Computed values

crystal & symmetry & case & method & remark & result & experiment \\
\hline
B1 zirconium carbide & - & rhodium replacing zirconium (RhZr), 1-in-16 replacement & DFT (PBEsol) & - & electronic DOS in a window of about ±0.4 eV centered on the Fermi energy 0.266 states/eV per atom & - \\
C1 Hf6 N5 & P2/m & neutral nitrogen vacancy (VN) (site 1 of 3), simulation box of 24 atoms & r²SCAN+rVV10 & - & electronic DOS in a window of about ±0.4 eV centered on the Fermi energy 0.285 states/eV per atom & - \\
As2 Te5 & C2/m & - & r²SCAN+D3(BJ) & - & electronic DOS in a window of about ±0.4 eV centered on the Fermi energy 0.131 states/eV per atom & - \\
S2 Sb1 Sc4 & Cmcm & - & WC & - & electronic DOS in a window of about ±0.4 eV centered on the Fermi energy 0.616 states/eV per atom & - \\
Ba1 P1 Pd2 & I41/amd & - & DFT (PBEsol) & - & electronic DOS in a window of about ±0.4 eV centered on the Fermi energy 0.402 states/eV per atom & - \\
Co7 Ta1 & Fm-3m & molybdenum replacing tantalum (MoTa), 1-in-4 replacement & r²SCAN+rVV10 & doubtful & electronic DOS in a window of about ±0.4 eV centered on the Fermi energy 0.818 states/eV per atom; spin polarization near E_F -61.90 %; total magnetization of the cell 37.63 μB; max. atomic spin moment m_s 2.098 μB & - \\
W4IrCuAl10 & P4/mmm & - & DFT (PBEsol) & - & electronic DOS in a window of about ±0.4 eV centered on the Fermi energy 0.384 states/eV per atom & - \\
N1 Pd1 Ti2 & R-3m & - & DFT (PBEsol) & doubtful: the average over energy may be far from the value at the Fermi level itself, and can even change the other way & electronic DOS in a window of about ±0.4 eV centered on the Fermi energy 0.654 states/eV per atom & - \\
Bi1 N2 Sc4 Sn1 & P-6m2 & neutral scandium on the bismuth site (ScBi), simulation box of 32 atoms & DFT (PBEsol) & - & electronic DOS in a window of about ±0.4 eV centered on the Fermi energy 0.528 states/eV per atom & - \\
As4 Ca2 Cu1 Pt3 & P-4m2 & - & vdW-DF-cx & - & electronic DOS in a window of about ±0.4 eV centered on the Fermi energy 0.349 states/eV per atom & - \\
Be7 Cu8 Fe1 & I4/mmm & closely spaced dopants & PBEsol+SOC & - & electronic DOS in a window of about ±0.4 eV centered on the Fermi energy 0.338 states/eV per atom; total magnetization of the cell 4.473 μB; max. atomic spin moment m_s 2.249 μB; maximum absolute local orbital moment 0.068 μB & - \\
L10 VRh & - & hafnium replacing vanadium (Hf_V), 1-in-16 replacement & r2SCAN meta-GGA & - & electronic DOS in a window of about ±0.4 eV centered on the Fermi energy 0.990 states/eV per atom & - \\
Mo1 Pd1 W2 & P4/nmm & - & DFT (PBEsol) & doubtful: the average over energy may be far from the value at the Fermi level itself, and can even change the other way & electronic DOS in a window of about ±0.4 eV centered on the Fermi energy 0.736 states/eV per atom & - \\
La1 Pt2 Si1 Zn1 & P4/nmm & neutral platinum on the silicon site (PtSi), simulation box of 30 atoms & DFT (PBEsol) & - & electronic DOS in a window of about ±0.4 eV centered on the Fermi energy 0.607 states/eV per atom & - \\
Au4Ag5InSn2 & P3m1 & Zn substituting for Sn (site 1 of 2), 1 in 8 & HSE06 hybrid DFT & - & electronic DOS in a window of about ±0.4 eV centered on the Fermi energy 0.258 states/eV per atom & - \\
Ag3Te & Pm-3m & neutral Te vacancy, 32-atom cell & rev-vdW-DF2 & - & electronic DOS in a window of about ±0.4 eV centered on the Fermi energy 0.270 states/eV per atom & - \\
Al12 Nb1 Ti1 W2 & Pmmm & neutral aluminum vacancy (VAl) (site 1 of 6), simulation box of 32 atoms & HSE03 & - & electronic DOS in a window of about ±0.4 eV centered on the Fermi energy 0.184 states/eV per atom & - \\
La4 Se3 Sn1 & I4/mmm & indium replacing tin (InSn), 1-in-4 replacement & r2SCAN meta-GGA & - & electronic DOS in a window of about ±0.4 eV centered on the Fermi energy 0.456 states/eV per atom & - \\
Ti6Bi2N & P-3m1 & neutral O interstitial, 27-atom cell & HSE12 & - & electronic DOS in a window of about ±0.4 eV centered on the Fermi energy 0.575 states/eV per atom & - \\
Pd6AlCd & P4/mmm & - & r2SCAN meta-GGA & - & electronic DOS in a window of about ±0.4 eV centered on the Fermi energy 0.757 states/eV per atom & - \\
Au1 Ni3 Pt1 Sc1 & R3m & - & DFT-LDA & - & electronic DOS in a window of about ±0.4 eV centered on the Fermi energy 0.999 states/eV per atom & - \\
AlB2-type chromium diboride & - & - & r²SCAN+rVV10 & - & electronic DOS in a window of about ±0.4 eV centered on the Fermi energy 0.397 states/eV per atom; spin polarization near E_F 63.03 %; max. atomic spin moment m_s 2.138 μB & ordered moment 0.5 μB (hexagonal C32 (AlB2-type), single crystal, for Cr, neutron scattering) \\
Al8 Sc1 V4 & I4/mmm & zinc replacing aluminum (Zn_Al) (10-fold site), 1-in-16 replacement & DFT (PBEsol) & doubtful: it relaxed to a cell whose proportions differ from the given one's by over 8% & electronic DOS in a window of about ±0.4 eV centered on the Fermi energy 0.754 states/eV per atom & - \\
As4 La2 Ni3 Pd1 & P-4m2 & - & r²SCAN+rVV10 & - & electronic DOS in a window of about ±0.4 eV centered on the Fermi energy 0.466 states/eV per atom & - \\
S5 Sc6 Si1 & C2/m & indium replacing silicon (InSi), 1-in-4 replacement & r2SCAN meta-GGA & - & electronic DOS in a window of about ±0.4 eV centered on the Fermi energy 0.432 states/eV per atom & - \\
Ag3 Ga8 Y3 & C2/m & lanthanum replacing yttrium (LaY) (17-fold site), 1-in-6 replacement & DFT (PBEsol) & - & electronic DOS in a window of about ±0.4 eV centered on the Fermi energy 0.292 states/eV per atom & - \\
Cu4 Mg1 P2 & C2/m & - & r2SCAN meta-GGA & - & electronic DOS in a window of about ±0.4 eV centered on the Fermi energy 0.132 states/eV per atom & - \\
C5 Ta2 W1 Zr2 & C2/m & neutral zirconium vacancy (VZr), simulation box of 30 atoms & DFT (PBEsol) & doubtful: it relaxed to a cell whose proportions differ from the given one's by over 8% & electronic DOS in a window of about ±0.4 eV centered on the Fermi energy 0.276 states/eV per atom & - \\
Pt2 Rh1 Y1 & P4/mmm & neutral yttrium vacancy (VY), simulation box of 32 atoms & DFT (PBEsol) & - & electronic DOS in a window of about ±0.4 eV centered on the Fermi energy 0.920 states/eV per atom & - \\
Zr5AgIn3 & P63/mcm & - & r²SCAN+SOC & - & electronic DOS in a window of about ±0.4 eV centered on the Fermi energy 0.844 states/eV per atom & - \\
Hf1 S1 Te1 & P-3m1 & bismuth replacing tellurium (BiTe), 1-in-8 replacement & r²SCAN-L & - & electronic DOS in a window of about ±0.4 eV centered on the Fermi energy 0.304 states/eV per atom & - \\
Ca3 Mg1 N1 & Pm-3m & bismuth replacing magnesium (BiMg), 1-in-8 replacement & r2SCAN meta-GGA & - & electronic DOS in a window of about ±0.4 eV centered on the Fermi energy 0.623 states/eV per atom & - \\